DFT results

When cadmium sulfide (P6_3mc) (under 1 GPa pressure) is calculated with Stillinger-Weber (force field), the volume is 24.4 Å³/atom. In the lab, CdS (F-43m) at ambient pressure shows a volume of 24.81 Å³/atom (diffraction).
We ran DFT-PBE on LaYAl2O6 (P4/mmm) (+3% biaxial strain in the (001) plane) and found that its lattice strain perpendicular to the (001) planes is -1.902 %.
We ran DFT (LDA) on AgAl (P-6m2) (+1.6% uniaxial strain along [0001]) and found that its calculated bandgap energy is 0.00 eV.
We ran DFT-r2SCAN on Li2PtGa intermetallic (F-43m) and found that its volume is 13.7 Å³/atom. In the lab, it shows a volume of 13.97 Å³/atom (diffraction).
When MoN (P63/mmc) (+1.6% biaxial strain in the (0001) plane) is calculated with DFT-PBEsol, the lattice strain perpendicular to the (0001) planes is -0.881 %.
We ran PW91 on NbN (Fm-3m) and found that its density of states N(E) averaged over approximately E_F ± 0.2 eV is 0.505 states/eV per atom.
When CuSn3O4 (copper tin oxide) (P4mm) (under 1.5 GPa pressure) is calculated with rev-vdW-DF2, the volume is 16.0 Å³/atom.
When CoNiAl2 (P4/mmm) (+2% biaxial strain in the (001) plane) is calculated with DFT-PBEsol, the lattice strain perpendicular to the (001) planes is -2.840 %.